Computed values

Task: estimate the r2SCAN meta-GGA result for YFeO3 (space group P63/mmc) (+3% biaxial strain in the (0001) plane) (remark: not the ground state).
Answer: V/N 12.9 A^3/atom
As measured, unstrained YFeO3 (Pnma) has a volume of 11.19 Å³/atom (diffraction).

Task: estimate the r²SCAN+rVV10 result for WMo3Te8 (space group Pm).
Answer: electronic density of states near the Fermi level (within about 0.4 eV) 0.308 states/eV per atom

Task: estimate the DFT (PBEsol) result for TaN (space group P6_3/mmc).
Answer: V/N 10.5 A^3/atom
As measured, TaN (P63/mmc) has a volume of 9.89 Å³/atom (diffraction).

Q: What does MS2 give for MgY2S4 (space group P-6m2) (on the lattice of MgY2Se4)?
A: The calculated minimum direct band gap is 2.381 eV.

Task: estimate the DFT (PBEsol) result for WGe2SiO8 (space group Cmm2).
Answer: V/N 9.7 A^3/atom

Q: What does DFT (PBE) give for ZnGeO3 ilmenite?
A: The C33 is 237.3 GPa and the C44 is 19.21 GPa.

Q: What does B3LYP give for layered hexagonal AlN?
A: The calculated minimum direct band gap is 5.177 eV.
In the lab, AlN (F-43m) shows a smallest direct gap of 5.93 eV (film, spectroscopic ellipsometry).

Task: estimate the r2SCAN meta-GGA result for matlockite-type BaFI (space group P4/nmm) (-2.25% uniaxial strain along [110]) (remark: doubtful: it relaxed to a cell whose proportions differ from the given one's by over 8%).
Answer: lowest optical phonon frequency at Γ (imaginary shown as negative) 62.80 cm^-1, mean clamped-ion dielectric constant 3.464 and directionally averaged long-wavelength refractive index 1.861

Task: estimate the DFT (PBEsol) result for CaBe2As2 (space group P-3m1) (+2% uniaxial strain along [0001]).
Answer: lowest optical phonon frequency at Γ (imaginary shown as negative) 82.08 cm^-1

Q: What does LDA (VWN) give for Pt3Fe (space group P4/mmm) (+3.6% biaxial strain in the (001) plane)?
A: The electronic density of states near the Fermi level (within about 0.4 eV) is 1.014 states/eV per atom and the highest spin moment of any atom is 3.285 μ_B.
Experiment gives unstrained Pt3Fe (Pm-3m) an ordered moment of 3.3 μB (for Fe, neutron diffraction).

Task: estimate the rev-vdW-DF2 result for Hf3Se4Te2 (space group P-3m1) (on the lattice of Pt3Se4Te2) (remark: doubtful).
Answer: electronic density of states near the Fermi level (within about 0.2 eV) 0.204 states/eV per atom

Q: What does DFT-LDA give for SnMoS4 (space group P-6m2) (+1% biaxial strain in the (0001) plane)?
A: The total energy per atom referenced to zero strain is 2.657 meV per atom and the half-trace of the in-plane stress tensor (compression negative) is 2.338 GPa.

Q: What does DFT (PBEsol) give for L10 MnPd (+4.5% shear strain between [100] and [001])?
A: The electronic density of states near the Fermi level (within about 0.4 eV) is 0.492 states/eV per atom, the highest spin moment of any atom is 3.671 μ_B, the total energy per atom referenced to zero strain is 9.249 meV per atom and the stress in shear is 4.802 GPa.
Experimentally, unstrained MnPd (CuAuI type, P4/mmm) has an ordered moment of 4.4 μB (for Mn, 298 K, neutron diffraction).

Q: What does DFT (PBEsol) give for FePtNi6 (space group Pmm2) (-1.5% biaxial strain in the (001) plane, other dimensions held)?
A: The calculated energy gap is 0.00 eV.

Task: estimate the GFN1-xTB (tight binding) result for SiGe (space group Pmma) (+1.2% biaxial strain in the (100) plane) (remark: without LO-TO splitting).
Answer: top zone-centre optical mode 424 cm^-1
Experimentally, Si0.5Ge0.5 (diamond-type random alloy, Fd-3m) has a highest zone-centre phonon of 490 cm⁻¹ (film, 300 K, Raman scattering).

Q: What does DFT (PBEsol) give for Ba2SrTi3O9 (space group P-3m1)?
A: The Voigt–Reuss–Hill shear modulus is 116.0 GPa, the Young's modulus (Voigt–Reuss–Hill average) is 287.1 GPa, the C11 is 341.2 GPa, the C12 is 105.2 GPa and the C13 is 100.5 GPa.

Q: What does SCAN give for ReSSe (space group P-3m1)?
A: The electronic density of states near the Fermi level (within about 0.2 eV) is 0.576 states/eV per atom.

Task: estimate the DFT (PBEsol) result for Ru7Co (space group P4/mmm).
Answer: electronic density of states near the Fermi level (within about 0.2 eV) 1.079 states/eV per atom

Task: estimate the PBE+U result for Na2Ni2Si2O7 (space group Ama2).
Answer: V/N 12.8 A^3/atom

Q: What does SevenNet-l3i5 (machine-learned potential) give for ScGa2AlO6 (space group Cm) (remark: without LO-TO splitting)?
A: The top zone-centre optical mode is 746 cm^-1.

Q: What does r2SCAN meta-GGA give for an ultrathin sheet of PbSe (-1.2% biaxial strain in its plane)?
A: The ionization potential (IP) is 4.48 eV.

Task: estimate the PBE+D3(BJ) result for h-GaTe.
Answer: electronic density of states near the Fermi level (within about 0.2 eV) 0.018 states/eV per atom

Q: What does EAM (force field) give for CoAg (space group Cmmm) (remark: without LO-TO splitting)?
A: The top zone-centre optical mode is 235 cm^-1.

Q: What does rev-vdW-DF2 give for SnWSeTe3 (space group P3m1) (at 2 GPa)?
A: The electronic density of states near the Fermi level (within about 0.2 eV) is 0.395 states/eV per atom.